DFT results

[PBEsol] Pb5ZnSe6 [C2/m, #12], +3% [001] uniaxial strain: atomic volume = 27.1 Å^3/atom
[PBEsol] ScPS2Se2 [P1, #1]: atomic volume = 23.8 Å^3/atom
[MACE-MPA-0 (machine-learned potential)] SrPdP [P63/mmc]: atomic volume = 22.2 Å^3/atom
[r2SCAN] MnRh5Ni2 [I4/mmm, #139]: atomic volume = 13.0 Å^3/atom
[AM05] A15 Nb3Al [Pm-3n, #223], at 1.5 gigapascals: atomic volume = 16.8 Å^3/atom
[PBEsol] Pb2MgZnS4 [Pm, #6]: atomic volume = 26.4 Å^3/atom
[r2SCAN] In4AsSb3 [Amm2, #38]: atomic volume = 33.5 Å^3/atom
[PBEsol] Pd6PtGe4 [P3m1]: atomic volume = 16.0 Å^3/atom
[PBEsol] Cs2TaCl6 [P-3m1, #164]: atomic volume = 29.1 Å^3/atom; vs experiment: Cs2TaCl6 (Fm-3m): volume = 30.10 Å³/atom (200 K, diffraction)
[r2SCAN] Nb5Mo3 [P4/mmm], -2.4% uniaxial strain along [001]: atomic volume = 16.8 Å^3/atom
[HSE06] changchengite (IrBiS), -1.2% [001] uniaxial strain: atomic volume = 19.2 Å^3/atom
[r2SCAN] Co8Fe4AlSi3 [Pm-3m]: atomic volume = 11.1 Å^3/atom
[rVV10] Zn2HgN6F6 [C2/m]: atomic volume = 15.0 Å^3/atom
[PBE+U] EuPd3In3 [Pmmn, #59]: atomic volume = 22.2 Å^3/atom
[PET-OMat-S+D3(BJ) (machine-learned potential)] C8H18N2O4 [C2/m, #12]: atomic volume = 8.1 Å^3/atom; vs experiment: volume = 8.38 Å³/atom (298 K, diffraction)
[PET-OMAD-S (machine-learned potential)] Cd5S2Te3 [R-3m]: atomic volume = 24.0 Å^3/atom